| compound | symmetry | system | experiment | method | remark | result |
|---|---|---|---|---|---|---|
| AgAsK2 | Cmcm | - | AgAsK2 (C2221): volume 29.86 Å³/atom (diffraction) | PBEsol | - | volume 29 Å³ per atom |
| CuPt-ordered GaP0.5As0.5 (11-20) surface | R3m | 5.9 Å film | - | PBEsol+D3 | - | ionization potential 5.2 eV |
| CrN5Ti2Zr2 | Immm | - | - | SevenNet-0 (machine-learned potential) | without LO-TO splitting | highest zone-center phonon frequency 546 cm⁻¹ |
| COTi2 | R-3m | - | - | PBEsol | - | formation energy -1.9 eV per atom |
| AuLiSn2 (10-10) surface | P-3m1 | 7.4 Å film | - | LDA | - | work function 3.8 eV |
| Cd3MnTe4 | Pmm2 | Sb substituting for Te (next to 3 Cd and 1 Mn), 1 in 16 | - | LDA | - | net spin moment of the cell 0.991 μB; largest spin moment on one atom 4.624 μB |
| AsIn5N4 | Imm2 | - | - | PBE | - | volume 18 Å³ per atom |
| CrVO3 | R3c | neutral Cr vacancy, 40-atom cell | - | PBEsol | - | density of states within about 0.4 eV of the Fermi level 0.404 states/eV per atom; spin polarisation near the Fermi level -86.57 %; net spin moment of the cell 8 μB; largest spin moment on one atom 2.112 μB |
| Al6AsP3Sb2 | C2 | - | - | r2SCAN+D3(BJ) | doubtful: it includes the strain energy of another functional's geometry | energy of mixing from Al2PSb and Al2PAs in the P-4m2 structure 5.501 meV/atom |
| C3GeSi5Sn | Cm | - | - | SCAN | doubtful: it includes the strain energy of another functional's geometry | formation energy 0.3 eV per atom |
| ordered Mg0.5Zn0.5O (11-20) surface | R-3m | 7.6 Å film | - | PBE | - | ionization potential 4.8 eV |
| Al3As2GaIn4P6 | Pm | - | - | MACE-MPA-0+D3(BJ) (machine-learned potential) | - | shear modulus (Hill average) 28.98 GPa; Young's modulus (Hill average) 77.39 GPa; highest zone-centre vibration of the computed cell 427.1 cm⁻¹; energy of mixing from In2Ga2P3As and In2Al2P3As in the R3m structure 0.926 meV/atom |
| fluorite-type Al2Cu | - | Zn_Al defect, 1 in 16 | - | LDA | - | density of states within about 0.4 eV of the Fermi level 0.279 states/eV per atom |
| clinocervantite (O2Sb) | - | (001) slab, 9.2 Å film | - | PBE+rVV10L | doubtful: it includes the strain energy of another functional's geometry | surface energy 1.3 J/m² |
| zinc-blende GaSb (110) surface | - | 8.8 Å film | electron affinity 4.06 eV (single crystal, (110) face, photoelectric threshold minus gap) | r2SCAN+D4 | - | electron affinity 4.0 eV |
| ordered PtSi0.5Ge0.5 | Pmc21 | - | - | rev-vdW-DF2 | - | density of states within about 0.2 eV of the Fermi level 0.246 states/eV per atom |
| D023 Al3Zr (100) surface | I4/mmm | 6.0 Å film | Al3Zr (phase not stated): work function 3.31 eV (1400 K, approximate) | r²SCAN | - | work function 4.4 eV |
| tetragonal O3SrTi | - | - | static permittivity 20000 (tetragonal perovskite, 4 K, low-temperature saturation value, quantum paraelectric) | LDA | doubtful | static dielectric constant 310 |
| Cs2F6Si | Fm-3m | - | volume 19.52 Å³/atom (diffraction) | PBEsol | - | volume 19 Å³ per atom |
| ordered Ge1.5Si1.5N4 | P-6 | - | - | r²SCAN | - | calculated widest gap near the Fermi level 3.421 eV; calculated gap between filled and empty levels 3.421 eV |
| AsGaILi | R3m | - | - | PBE | - | lattice constant a 4.148 Å; lattice constant c 22.48 Å |
| rock-salt InP (001) surface | - | 13.7 Å film | InP (zincblende, F-43m): work function 4.7 eV (300 K) | RPBE | - | work function 4.5 eV |
| Al4Ni3Pt (100) surface | Cmmm | 5.8 Å film | - | PBEsol | - | density of states within about 0.2 eV of the Fermi level 0.469 states/eV per atom |
| Co6LiP4 | P-6m2 | Te_P defect (9-fold site), 12.5% Te | - | PBEsol | - | density of states within about 0.4 eV of the Fermi level 0.623 states/eV per atom |
| Bi4S9Sb2 | - | sheet | - | BLYP | - | electron affinity 4.9 eV |
| Al2As3Ga | P3m1 | V_As^{0} defect (next to 3 Al and 1 Ga), 24-atom cell | - | LDA | doubtful: the moment doesn't fit the electron count, so bands are partly filled on this k-mesh | net spin moment of the cell 0.781 μB; largest spin moment on one atom 0.138 μB |
| Br3Y | C2/m | sheet, 2 layers | - | HSE06@PBE | - | calculated smallest direct gap 5.240 eV |
| anatase TiO2 | I41/amd | (110) surface, 5.4 Å film | TiO2 (anatase, I41/amd): mean surface energy 0.74 J/m² (anhydrous surface) | WC | doubtful: it includes the strain energy of another functional's geometry | surface energy 1.0 J/m² |
| AlGa5N6 | R3 | As_N defect (site 2 of 4), 1 in 24 | - | LAK | - | calculated widest gap near the Fermi level 2.577 eV; calculated gap between filled and empty levels 2.577 eV |
| L10 FeNi (110) surface | P4/mmm | 8.8 Å film | - | EAM (force field) | - | surface energy 1.9 J/m² |
| AsGa4N3 | Cm | - | - | PET-OMAD-S (machine-learned potential) | - | volume 14 Å³ per atom |
| AlNi (001) surface | Pmmn | 15.3 Å film | bulk AlNi (CsCl structure, Pm-3m): band gap 0 eV (metallic, no gap) | r²SCAN | - | calculated band gap 0.0 eV |